Crystal	Symmetry	System	experiment	Method	Result
1T-SnSe2	P-3m1	-	thermal conductivity = 6.9 W/(m K) (single crystal, in the basal plane, 300 K, laser flash), thermal conductivity = 0.9 W/(m K) (single crystal, along c, 300 K, laser flash)	rev-vdW-DF2	lowest Γ-point phonon frequency excluding acoustic modes (imaginary reported as negative) 119.5 cm⁻¹; directionally averaged lattice thermal conductivity κ_L at 300 K 4.875 W/(m·K); 300 K lattice thermal conductivity (LTC) transverse to the c axis 6.716 W/(m·K); c-axis lattice thermal conductivity at 300 K 1.192 W/(m·K); average lattice thermal conductivity of the isotopically pure crystal at 300 K 4.947 W/(m·K)
Ni2Ag3	R-3m	-	-	PBEsol	heat of formation 0.23 eV/atom
zinc-blende ZnS	F-43m	-	volume = 20.51 Å³/atom (diffraction)	SevenNet-0+D3(BJ) (machine-learned potential)	V/N 19.5 A^3/atom
Nb6Pt3CuNi2	C2/m	10 GPa	-	r2SCAN	lowest Γ-point phonon frequency excluding acoustic modes (imaginary reported as negative) 92.82 cm⁻¹